{"formula": "Ag3 As2 O8 Sc1", "sg": "C2/m", "case": "biaxially strained by +1.6% in the (100) plane", "xc": "PBEsol", "conduction-band effective mass [m0]": 0.36}
{"formula": "Al2 Ga2 N3 Sb1", "sg": "R3m", "xc": "PBEsol", "formation energy from the elements [eV atom⁻¹]": -0.60}
{"formula": "C4H10N2O4", "sg": "P2_12_12_1", "experimental value": "volume 8.11 Å³/atom (diffraction)", "xc": "PET-MAD-S 1.6+D3(BJ) (machine-learned potential)", "mean atomic volume [Å^3/atom]": 7.8}
{"formula": "K2FeRuO6", "sg": "R3m", "case": "-0.5% uniaxial strain along [0001]", "xc": "HSE06", "highest spin magnetic moment among all atomic sites [Bohr magnetons]": 1.898}